Computed values

* rock-salt CrN (space group Fm-3m): DFT (PBEsol) (remark: not the ground state) density of states N(E) averaged over approximately E_F ± 0.2 eV 1.171 states/eV per atom, average v_F 2.484 10⁵ m/s, spin polarisation near the Fermi level 57.63 %, largest on-site spin moment 1.632 μ_B; vs measured: ordered moment = 2.4 μB (for Cr, in the orthorhombic phase below the Néel point, by neutron diffraction)
* OsMnCrZr (space group #119): DFT (PBE) density of states N(E) averaged over approximately E_F ± 0.4 eV 1.222 states/eV per atom, largest on-site spin moment 1.685 μ_B
* MgCdSTe (space group P3m1), +2% biaxial strain in the (0001) plane: DFT (PBE) (remark: without LO-TO splitting) highest Γ-point phonon frequency 329 cm^-1
* Cd2PI (space group #160), -1.5% biaxial strain in the (0001) plane, other dimensions held: DFT-LDA strain energy 5.031 meV atom⁻¹, mean in-plane stress σ_∥ (positive = tensile) -1.864 GPa